SiH4 [C2/c], at 4 GPa; HSE06+D3; theoretical minimum vertical band gap: 6.886 eV; median photon energy hν for optical transitions: 9.656 eV
RhCaO6Br [P312], biaxially strained by +2.4% in the (0001) plane, cell otherwise fixed; r²SCAN; theoretical minimum vertical band gap: 0.842 eV
ScYC3N6 [Cm]; PBE0; theoretical minimum vertical band gap: 4.209 eV; median photon energy hν for optical transitions: 8.705 eV
MgGeO3 [R3], -3.6% (0001) biaxial strain; r²SCAN; theoretical minimum vertical band gap: 3.714 eV [experiment: unstrained MgGeO3 (Pbca): optical gap 5.68 eV (polycrystal, 295 K, diffuse reflectance)]
Li2YScSe4 [P2/m]; HSE; theoretical minimum vertical band gap: 2.149 eV
C6H8Al2O4 [P-1], -1% uniaxial strain along [001]; B1WC; theoretical minimum vertical band gap: 4.517 eV
Ge2BiNbO6 [R3]; B1WC; theoretical minimum vertical band gap: 3.194 eV
GaZnAsS [R3m], -0.8% (0001) biaxial strain; HSE; theoretical minimum vertical band gap: 1.843 eV; total energy per atom referenced to zero strain: 1.415 meV per atom; average in-plane stress (σ_xx + σ_yy)/2 (tensile > 0): -1.332 GPa
In2S2Se [R-3m], on the lattice of Sb2S2Se; HSE03; theoretical minimum vertical band gap: 1.377 eV
beta-MoMgO4 [C2/m], uniaxial strain ε = +3% along [100]; r2SCANh; theoretical minimum vertical band gap: 5.063 eV [experiment: unstrained MoMgO4 (C2/m): band gap 4.97 eV (single crystal, optical absorption edge)]
Zr3Ca4O10 [I4/mmm]; GGA-PBEsol; theoretical minimum vertical band gap: 3.374 eV
C13H6Cl2N3O2 [P21/c]; N12-SX; theoretical minimum vertical band gap: 1.145 eV
Ga2O2ClBr [Pmm2]; SCAN+rVV10; theoretical minimum vertical band gap: 3.374 eV
ZnSr3O4 [Pm-3m]; r²SCAN; theoretical minimum vertical band gap: 0.365 eV
dolomite (MgCaC2O6); GW (G0W0 from PBEsol); theoretical minimum vertical band gap: 8.988 eV
Be2Sn2PbTe5 [I4mm]; HSE; theoretical minimum vertical band gap: 0.545 eV